## VMo2WSe8 [P3m1, #156], Bi-for-Mo substitution (site 2 of 2), 1 out of 6
r²SCAN results
density of states within about 0.4 eV of the Fermi level: 0.204 states/eV per atom
spin polarisation near the Fermi level: 3.34 %
net spin moment of the cell: 3.292 μB
largest spin moment on one atom: 1.163 μB

## Al16Ir7Ti6 [Fm-3m, #225], neutral Al-on-Ti antisite, 29-atom host supercell
PBEsol results
density of states within about 0.4 eV of the Fermi level: 0.491 states/eV per atom

## Hf2Zr2PtCu [Pm]
r²SCAN results
density of states within about 0.4 eV of the Fermi level: 0.659 states/eV per atom
energy of mixing from Hf4PtCu and Zr4PtCu in the Cmmm structure: 4.204 meV/atom

## Ir2Si [Pnma, #62], Ge-for-Si substitution, 1 out of 8
HSE06 results
density of states within about 0.4 eV of the Fermi level: 0.326 states/eV per atom

## Al3Pt4MgCa2 [P-4m2, #115], Li-for-Mg substitution, 1 out of 4
AM05 results
density of states within about 0.4 eV of the Fermi level: 0.421 states/eV per atom

## Ag4Sb3AsSe4 [Pm, #6]
WC results
density of states within about 0.4 eV of the Fermi level: 0.119 states/eV per atom

## Ni4Co5Ru [Pm, #6], Mn-for-Co substitution (site 3 of 5), Mn doping level: 20%
r2SCAN+rVV10 results
density of states within about 0.4 eV of the Fermi level: 0.857 states/eV per atom
spin polarisation near the Fermi level: -42.26 %
net spin moment of the cell: 14.33 μB
largest spin moment on one atom: 3.467 μB

## SnIrCe [P-62m, #189], Fe-for-Ir substitution (next to 3 Ce and 6 Sn), 1 out of 9
PBEsol results
remark: doubtful
density of states within about 0.4 eV of the Fermi level: 2.794 states/eV per atom

## AlNi2 [Pnma, #62]
r²SCAN results
density of states within about 0.4 eV of the Fermi level: 0.604 states/eV per atom
shear modulus (Hill average): 74.42 GPa
Young's modulus (Hill average): 197.7 GPa
Poisson's ratio (Hill average): 0.328
longitudinal speed of sound in a polycrystal: 6.389 km/s
transverse speed of sound in a polycrystal: 3.233 km/s

## SnZnMg [Cmc21, #36], Cd-for-Zn substitution, 1 out of 8
r²SCAN results
density of states within about 0.4 eV of the Fermi level: 0.219 states/eV per atom

## LuFe2 [P63/mmc]
r²SCAN results
density of states within about 0.4 eV of the Fermi level: 0.841 states/eV per atom
spin polarisation near the Fermi level: -45.32 %
largest spin moment on one atom: 2.244 μB
experimental value: LuFe2 (Fd-3m): ordered moment 1.67 μB (for Fe, polarized neutron scattering)

## Ca3Ni2Zn2Sb4 [P-3m1], Al substituting for Zn, 1 in 6
optPBE-vdW results
density of states within about 0.4 eV of the Fermi level: 0.480 states/eV per atom

## Ti3SiCN [P-3m1, #164], neutral B interstitial, 48-atom host supercell
r2SCAN+rVV10 results
density of states within about 0.4 eV of the Fermi level: 0.350 states/eV per atom

## Ca4AlSn3 [C2/c], Sc substituting for Ca, 1 in 16
HSE12 results
density of states within about 0.4 eV of the Fermi level: 0.199 states/eV per atom

## Sn4Au4Cu3In [C2/m, #12]
HISS results
density of states within about 0.4 eV of the Fermi level: 0.281 states/eV per atom

## GaAgPt2 [P4/mmm, #123], Si-for-Ga substitution, 1 out of 8
r²SCAN results
density of states within about 0.4 eV of the Fermi level: 0.243 states/eV per atom